HSE06-D3(BJ)//r²SCAN+rVV10 predicts that the etch step *Zr + *OH + HCl(g) + H2O(g) → *Zr-Cl + H2O(g) + H2O(g) (HCl turning OH into H2O, with H2O as the proton's relay) on hydroxylated monoclinic ZrO<sub>2</sub>(-111) with 2.3 terminal OH, 2.3 bridging OH and 2.3 H<sub>2</sub>O per nm² (1.33 nm² cell) has a calculated thin-slab energy gap before the reaction step, taking surface states into account of 5.58 eV, a slab HOMO energy vs. vacuum before the reaction step of -7.37 eV, an E<sub>LUMO</sub> − E<sub>vac</sub> of the slab before reaction of -1.79 eV, a calculated electronic gap of the thin product slab (surface states included, no gas-phase products present) of 5.49 eV, a highest occupied eigenvalue of the reacted slab, referenced to the vacuum level, with no gas-phase products present of -7.53 eV and a vacuum-aligned lowest unoccupied level of the product slab, free of gaseous products of -2.03 eV.
PBEsol predicts that H diffusion along the Σ5 (310)[001] symmetric tilt grain boundary in fcc Au (remark: the same calculation in r2SCAN missed its lab check) has a hydrogen interstitial migration energy in the [001] direction of 0.11 eV and a hydrogen interstitial migration energy in the [1-30] direction of 0.20 eV.
HSE06 on r²SCAN geometries predicts that BAs (F-43m) with Ge on 3.12% of the As sites (1.1×10²¹ cm⁻³) (periodic array of neutral dopants, at the undoped r2SCAN lattice, no spin-orbit coupling) (remark: this method missed its lab check) has an optical effective mass of the undoped host at the same hole concentration in the rigid-band approximation of 0.352 m₀ and an unscreened Drude plasma frequency of the pure host with equivalent rigid-band hole doping of 2.11 eV.
HSE06 gives self-trapped holes (a peroxide at charge +2) in amorphous InGaZnO4 (cooled at 270 K/ps) (on atoms within a few Å of an O site at the top of the valence band, originally bonded to Zn at 1.94 Å, Zn at 1.99 Å, Zn at 2.00 Å, In at 2.22 Å, Fermi level at the conduction band minimum, against the perfect film) (remark: a learned potential made the glass; not checked against measurements, and a related check on crystals missed; one site in one model) a formation energy in charge state +2 of 2.57 eV.
HSE06-D3(BJ)//r²SCAN+rVV10 gives the reaction Sb(CH3)3(g) → Sb(CH3)2* + CH3* (dissociative adsorption; Sb(CH3)2 goes to the Ga atom and CH3 to the As atom) at the two atoms of one dimer (bare Ga and bare As) on c(4×4)α reconstruction of clean GaAs(001) (the dimer is the middle one of its block, 1.28 nm² cell) (remark: not checked against measurements) an adsorption energy before reaction (negative if bound) of -1.47 eV and a reaction energy ΔE, separated reactants → product of -1.43 eV.
PBEsol gives diffusion of the pair of substitutional S and a vacancy on Cu sites along the Σ5 (310)[001] symmetric tilt grain boundary in θ-CuAl2 (remark: not checked against measurements; the defect's lowest form includes an antisite, and might come apart; a lower path may exist) a migration barrier E<sub>m</sub>, [001] direction of 1.36 eV.
ωB97M-V/C-PCM//B3LYP-D4 gives Zn–Te bond cleavage in Zn(OH)(H<sub>2</sub>O)<sub>2</sub>-TeH (a cluster model of ZnTe) by H<sub>3</sub>PO<sub>4</sub> in aqueous solution (3 further explicit waters, etchant at 1 mol/L, a path on which the metal first binds the new group) (remark: this method missed its lab check; the metal has fewer neighbors than in many solids, so may react far more easily than its film; the metal may hold too few waters; ωB97M-V's barriers on metals are below measured ones) a ΔG‡ at 25 °C (maximum rise in G from the reactants or any prior minimum) of 51.2 kJ mol⁻¹ and a lg(k/s⁻¹) per bond from Eyring theory at 25 °C and c(etchant) = 1 mol/L of 3.8.
r²SCAN predicts that Si migration by the interstitial mechanism in theta-Al2O3 (C2/m) (path: the lowest for long-range travel along one line, charge 0) (remark: not checked against measurements) has a lowest principal value of the migration dipole tensor, P<sub>saddle</sub> − ⟨P<sub>ground</sub>⟩ with the ground state averaged over its orientations (positive when it dilates the lattice) of -5.9 eV, an intermediate principal value of the saddle-point elastic dipole tensor relative to the orientation-averaged ground state (positive = expansive) of -2.1 eV and a ΔP<sub>max</sub>, largest principal elastic dipole of the transition state after subtracting the orientation-averaged ground-state dipole (positive for dilatation of the crystal) of 3.1 eV.
r²SCAN predicts that the S<sub>O</sub>-Sc<sub>Hf</sub> complex in monoclinic hafnia (P2<sub>1</sub>/c) (charge -1, on the O site with 3 Hf at 2.04 to 2.14 Å, atom: S with 1 Sc at 2.35 Å, 4 Hf at 2.37 to 3.15 Å and 8 O at 2.72 to 3.03 Å, part of the defect) has a ground-state q<sub>Bader</sub>(S) of -1.13 e.
PBEsol gives the band of the O-H stretch of hydrogen-bonded OH bonded to Si (mixed with the O-H stretch of hydrogen-bonded OH bonded to Ge; the lower in wavenumber of 2 such; one mode per cell) at the reacting site before the step Ge-O-H* + HfCl4 → Ge-O-HfCl3* + HCl (earlier: GeCl4 binds at O-H and loses Cl as HCl, then H2O replaces the grafted group's Cl with OH, releasing HCl (three times)) on hydroxylated α-cristobalite SiO<sub>2</sub>(101) (single silanols, 4.9 OH/nm²) (1.6 nm² cell) (remark: not checked against measurements; rough, from few k-points) an IR intensity per cell summed over both in-plane directions of 1600 km/mol.
ωB97M-V//ωB97X-D3(BJ) predicts that the gas-phase ion-pair formation e⁻ + Te(NH2)(NEt2) → Te(NH2)⁻ + NEt2⁺ (rearranged) + e⁻ (remark: not checked against measurements) has a thermodynamic threshold (T = 0 K) of 5.33 eV.
RPBE at r²SCAN's lattice predicts that the Be<sub>Al</sub>-V<sub>N</sub> complex in aluminum nitride (charge 0, Cs symmetry, atom: the defect's Be, with 3 N as neighbours) has an Einstein frequency along the stiffest axis (all other atoms fixed) of 678 cm-1.
r²SCAN predicts that disilicon dinitride oxide (Cmc2<sub>1</sub>) (sinoite structure, axes c < b < a) has a unit-cell edge length a of 8.882 Å, a cell length b of 5.498 Å and a c of 4.854 Å. Experiment gives Si2N2O (Cmc21) a = 8.871, b = 5.491, c = 4.85 Å (diffraction, on the paper's own axes).
r²SCAN+rVV10//rev-vdW-DF2 predicts that HF adsorbed on Si-terminated NbSi<sub>2</sub>(10-12) precovered with 16.3 F per nm² (1.53 nm² cell) (remark: the same calculation in rev-vdW-DF2 missed its lab check on clean surfaces; the surface itself rearranges; the layer has a lower arrangement that the search missed; may include a further rebuilding of the surface) has a surface binding energy of the adsorbate, E<sub>b</sub> (negative if bound) of -0.32 eV and a ΔΔE_ads vs. clean surface (positive = weaker binding) of -0.08 eV.
transition-state theory on HSE06-D3(BJ)//r²SCAN+rVV10 gives the reaction Mg(C5H5)2(g) → MgC5H5* + C5H5* (dissociative adsorption; MgC5H5 goes to the P atom and C5H5 to the Ga atom) at two bonded surface atoms (bare Ga and bare P) on clean GaP(110) surface (1.25 nm² cell) (remark: r2SCAN+rVV10 missed its lab check on barriers) a log k (base 10, s⁻¹) referenced to the adsorbed state, T = 400 °C of 3.1, a log k (base 10, s⁻¹) referenced to the adsorbed state, T = 550 °C of 4.9 and a log k (base 10, s⁻¹) referenced to the adsorbed state, T = 700 °C of 6.1.
r²SCAN predicts that the Ga<sub>Hf</sub>-Ti<sub>Hf</sub> complex in ordered Hf<sub>0.5</sub>Zr<sub>0.5</sub>O<sub>2</sub> (Pc) (an ordered alloy, in its lowest form at each charge) (remark: the pair may not be bound; not checked against measurements) has a relaxation volume (charge state -2, electron reservoir at the VBM) of 0.4 Å³ and a trace of the relaxation volume tensor for q = -2, E<sub>F</sub> at the CBM of -3.8 Å³.
optB88-vdW//rev-vdW-DF2 predicts that atomic I on Ir (111) pre-dosed with Me-amd at 2.5 nm⁻² (1.61 nm² cell, Me-amd: N,N'-dimethylacetamidinate) (remark: the same calculation in rev-vdW-DF2 missed its lab check on clean surfaces) has a surface binding energy of the adsorbate, E<sub>b</sub> (negative if bound) of -2.93 eV.
r²SCAN on r²SCAN+rVV10 geometries gives a surface N atom (bonded to 2 Si, and to Hf of the adsorbate; 1.5 Å below the adsorbate-free surface's top heavy atom) beside the adsorbed product of the step Hf-N-H* + Si2Cl6 → Hf-N-Si(SiCl3)Cl2* + HCl (earlier: HfCl4 binds at N-H and loses Cl as HCl, then NH3 replaces the grafted group's Cl with NH2, releasing HCl (three times); SiCl3 = trichlorosilyl) on β-Si<sub>3</sub>N<sub>4</sub>(0001) (6.0 NH<sub>2</sub>/nm², 6.0 NH/nm²) (coverage 0.67 per nm²) (remark: the product may have lower forms) a ground-state partial charge on N from Bader analysis of -2.16 e and a net Bader charge of the core-ionized nitrogen atom, core-hole charge included of -1.63 e.
r²SCAN ΔSCF gives an added Ti atom (bonded to 3 O at 1.88 to 2.04 Å and 2 Mo at 2.59 to 3.51 Å; 2.5 Å into the amorphous SiO2 from the electrode's outer plane) at Ti on Si's site (2.5 Å into the amorphous SiO2 from the electrode's outer plane) in a stack of amorphous SiO2 between Mo(110) electrodes with 1.8 more O per nm² (remark: atoms' shifts narrowly missed their lab check; one small model of the interface; the stack has a lower, rebuilt form; includes a wider rearrangement of the stack; a final state screened by an electron from the metal, up to 1 eV under the poorly screened one; the oxide's binding energies are probably too high) a Ti 2p3/2 BE (vs. E<sub>F</sub>, calibrated to one measured line) of 455.41 eV.
PBE0-D3(BJ) on r²SCAN+rVV10 geometries gives one N2 molecule in amorphous SiOₓ with x = 1.75 (modelled as Si40O70) (at one cell's lowest site, centred 3.17 Å from the nearest atom of the undisturbed glass, closest contact N to O 3.17 Å) (remark: not checked against measurements; the glass is a bond-switching model) a gas insertion energy E<sub>ins</sub> (w.r.t. the free gas, negative for binding) of -0.30 eV.
binary-encounter-Bethe (BEB) theory on G0W0 levels//ωB97X-D3(BJ) gives gaseous SbH2(NiPr2) (name: (diisopropylamido)dihydridoantimony) (remark: not checked against measurements) a total electron impact ionisation cross-section at 70 eV of 25.9 Å², a total electron impact ionisation cross-section at 100 eV of 24.8 Å², a total electron impact ionisation cross-section at 200 eV of 19.2 Å², a total electron impact ionisation cross-section at 500 eV of 11.0 Å² and a total electron impact ionisation cross-section at 1000 eV of 6.62 Å².
r²SCAN gives a Zn atom (bonded to 4 O; 2.64 Å from the defect) at interstitial H (charge -1; as a hydroxyl; nearest metals Zn at 2.4 Å, In at 2.5 Å, Zn at 2.6 Å, In at 2.7 Å and Zn at 2.7 Å) in amorphous In-Zn oxide (In:Zn = 1:2) (remark: such values missed their lab check; a learned potential made the glass; it may ionize in a larger cell; metals trap two of the electrons, and in HSE06 such forms are almost never as stable as charge +1) a nuclear quadrupole coupling constant C_Q of ⁶⁷Zn of -17.1 MHz and a quadrupole asymmetry parameter η of 0.77.
r²SCAN+rVV10 predicts that Ru<sub>Mg</sub> in ordered Mg<sub>0.75</sub>Cd<sub>0.25</sub>Te (P-43m) (an ordered alloy) (remark: this charge state isn't settled) has a minimum Ru–Te interatomic distance in charge state 0 of 2.72 Å and an off-center displacement of Ru (charge state 0) of 0.00 Å.
r²SCAN+rVV10 predicts that Li and Ta co-doped wurtzite GaN (16.7% and 16.7% of cation sites, respectively) (stress-free, one quasi-random Ga32Li8Ta8N48 cell) has an effective CN of N of 3.8 and an average bond length of N of 1.959 Å.